Calculated properties

Compound, Space group, Case, Functional, Remark, Result, lab value
tetragonal Mg₂Co₂Pb, P4/mbm, -, DFT-PBEsol, -, formation energy 0.16 eV/atom, -
tetragonal Cu₂CrGeSe₄, I4̄2m, -, DFT-PBEsol, -, net magnetic moment 0.48 μB/atom, -
orthorhombic Mo₂NbW₅, Cmmm, on the lattice of Ta2NbW5, DFT-r2SCAN, -, mean distance to the nearest neighbour 2.770 Å; mean distance from the Mo site to its 8 nearest neighbours 2.775 Å, -
hexagonal BaAlBO₃F₂, P6₃/m, at 4 GPa, DFT-HSE06, -, lattice constant a 4.838 Å; lattice constant c 9.188 Å; density 4.657 g/cm³; mean distance to the nearest neighbour 1.718 Å; shortest distance from Ba to its first shell of neighbours 2.832 Å; longest distance from Ba to its first shell of neighbours 2.867 Å, "BaAlBO3F2 (P63/m) at ambient pressure: a = 4.882, c = 9.398 Å (diffraction)"
rhombohedral CaAl₂ZrO₆, R32, -, DFT-r2SCAN, -, volume 9.8 Å³/atom, -
monoclinic Mn₄Pd₈MgZnBi₂, C2/m, -, DFT-PBEsol, -, density of states within about 0.4 eV of the Fermi level 0.440 states/eV per atom; spin polarisation near the Fermi level -12.79 %; shear modulus (Hill average) 25.92 GPa; Young's modulus (Hill average) 72.83 GPa; largest spin moment on one atom 3.956 μB; Poisson's ratio (Hill average) 0.405, -
tetragonal Pb₅S₂SeTe₂, I4mm, at 4 GPa, DFT-r2SCAN, -, volume 28.6 Å³/atom, -
TaVSSe3, P3m1, -, BEEF-vdW, -, net magnetic moment 0.13 μB/atom, -
Lu5CSe4, I4/m, -, mBEEF, -, formation energy -1.47 eV/atom, -
monoclinic RbKOsO₂F₄, Cm, at 8 GPa, DFT-HSE06, -, longest distance from K to its first shell of neighbours 3.064 Å; change in volume -16.84 %, -
rhombohedral YZrTiNi₉, R3m, +1% biaxial strain in the (0001) plane, DFT-r2SCAN, -, volume 13.2 Å³/atom, -
orthorhombic Zr₃Ge₄, Cmcm, -, rMS-RPBEl, -, density of states within about 0.4 eV of the Fermi level 0.411 states/eV per atom, -
tetragonal Sc₄CSb₂, I4/mmm, -, DFT-HSE06, -, bulk modulus 85 GPa, -
SnBiTe3, P21/m, -, rev-vdW-DF2, doubtful, density of states within about 0.2 eV of the Fermi level 0.520 states/eV per atom, -
tetragonal Mn₂Co₄SiGe, P4/mmm, -1% biaxial strain in the (001) plane, DFT-r2SCAN, -, "density of states within about 0.2 eV of the Fermi level 0.285 states/eV per atom; spin polarisation near the Fermi level 93.38 %; largest spin moment on one atom 3.283 μB; energy relative to the unstrained cell 2.115 meV/atom; mean in-plane stress, positive in tension -3.160 GPa", -
Hf4MgC2As, P-6m2, -, SevenNet-l3i5 (machine-learned potential), -, volume 17.2 Å³/atom, -
monoclinic NbNO₂F₆, C2/m, at 1 GPa, PET-OMAD-S+D3(BJ) (machine-learned potential), -, volume 13.2 Å³/atom, -
triclinic C₁₆H₁₂N₂O₈PtS₄, P1̄, at 6 GPa, HSE06+D3(BJ), doubtful: the cell isn't fully relaxed; without LO-TO splitting, highest zone-center phonon frequency 3305 cm-1, -
tetragonal YPd₂Ge₂, P4/nmm, -, DFT-r2SCAN, -, volume 18.3 Å³/atom, -
rhombohedral MnPd₂Al₄, R3̄m, on the lattice of MnNi2Al4, DFT-HSE06, -, calculated band gap 0.00 eV, -
rhombohedral HgGaSbTe, R3m, -, DFT-HSE06, -, formation energy -0.25 eV/atom, -
monoclinic Mg₆TeSe₅, C2/m, -, DFT-PBEsol, -, bulk modulus 61 GPa, -
monoclinic Y₂WMoSi₂C, Cm, +1% uniaxial strain along [001], DFT-r2SCAN, -, volume 17.7 Å³/atom, -
C4H9N5, C2/c, -1% biaxial strain in the (001) plane, optB88-vdW, -, calculated smallest direct gap 4.935 eV, -
hexagonal TaMo₂Te₆, P6̄m2, -, DFT-HSE06, doubtful: it includes the strain energy of another functional's geometry, formation energy -0.36 eV/atom, -
monoclinic C₁₀Br₈, P2₁/c, -, PET-MAD-S 1.6+D3(BJ) (machine-learned potential), -, lowest optical phonon at the zone centre (negative if imaginary) 16.78 cm⁻¹, -
rhombohedral ScSiSe₃, R3̄, -, PET-MAD-S 1.6+D3(BJ) (machine-learned potential), without LO-TO splitting, highest zone-center phonon frequency 547 cm-1, -
orthorhombic Cd₄Hg₂SeSTe₄, C222, +1% biaxial strain in the (001) plane, DFT-HSE06, -, longest distance from Se to its first shell of neighbours 2.712 Å; strain normal to the (001) plane -1.329 %, -
monoclinic Ca₅MgTe₅S, Cm, +1.5% biaxial strain in the (100) plane, DFT-HSE06, doubtful, mean electron effective mass 0.37 m_e, -
rhombohedral In₃Al₂P₃As₂, R3m, -3.6% biaxial strain in the (0001) plane, GFN1-xTB (tight binding), -, "energy relative to the unstrained cell 23.30 meV/atom; mean in-plane stress, positive in tension -4.388 GPa", -
SrPdIn, Pnma, -, DFT-PBEsol, -, volume 24.1 Å³/atom, -
PtZn8, I4/mmm, "+2% biaxial strain in the (001) plane, other dimensions held", DFT-PBEsol, doubtful, energy relative to the unstrained cell 6.812 meV/atom, -